Calculated properties

crystal & symmetry & case & method & result & experimental value \\
\hline
monoclinic Cd₆SSe₄Te & C2 & - & GW (G0W0 from r2SCAN) & calculated lowest direct band-gap energy E_dir 1.503 eV & - \\
orthorhombic CdS₄Zn₃(010) surface & Pmn2₁ & slab thickness = 13.4 Å & HSE & calculated lowest direct band-gap energy E_dir 2.661 eV & Cd0.25Zn0.75S (alloy, P63mc): band gap 3.2 eV (film, optical absorption) \\
hexagonal Cd₃SSeTe & P6₃mc & - & HSE & calculated lowest direct band-gap energy E_dir 0.915 eV & - \\
monoclinic O₄ScV & P2/c & - & MS1 & calculated lowest direct band-gap energy E_dir 2.506 eV & O4ScV (I41/amd): optical gap 3.49 eV (77 K, lowest band of the luminescence excitation spectrum) \\
monoclinic CdI₄Pb & C2/m & nanosheet, 2 ML & HSE06+D3 & calculated lowest direct band-gap energy E_dir 3.262 eV; directional harmonic mean hole mass ⟨1/m_h*⟩⁻¹ 0.824 mₑ & - \\
tetragonal Na₂O₄RbSb & I4̄2m & - & HSE12s & calculated lowest direct band-gap energy E_dir 4.847 eV & - \\
trigonal K₅P₂Rb(112̄0) surface & P3m1 & slab thickness = 8.5 Å & HISS & calculated lowest direct band-gap energy E_dir 0.351 eV & - \\
tetragonal CuOSeY(100) surface & P4/nmm & slab thickness = 5.8 Å & WC & calculated lowest direct band-gap energy E_dir 0.483 eV & bulk CuOSeY (P4/nmm): optical gap 2.58 eV (polycrystal, bulk) \\
rhombohedral Hg₂Se₂Te₃Zn₃(112̄0) surface & R3m & slab thickness = 4.3 Å & HSE & calculated lowest direct band-gap energy E_dir 2.494 eV & - \\
YLuO3 & R3c & (11-20) surface, 8.5 Å film & GGA-PBEsol & calculated lowest direct band-gap energy E_dir 3.250 eV & - \\
tetragonal GaP(100) surface & P4₂/mnm & slab thickness = 13.3 Å & HSE & calculated lowest direct band-gap energy E_dir 2.263 eV & bulk GaP (F-43m): smallest direct gap 2.74 eV \\
orthorhombic Ga₄InP₄Sb(100) surface & Imm2 & slab thickness = 7.9 Å & HISS & calculated lowest direct band-gap energy E_dir 2.022 eV & - \\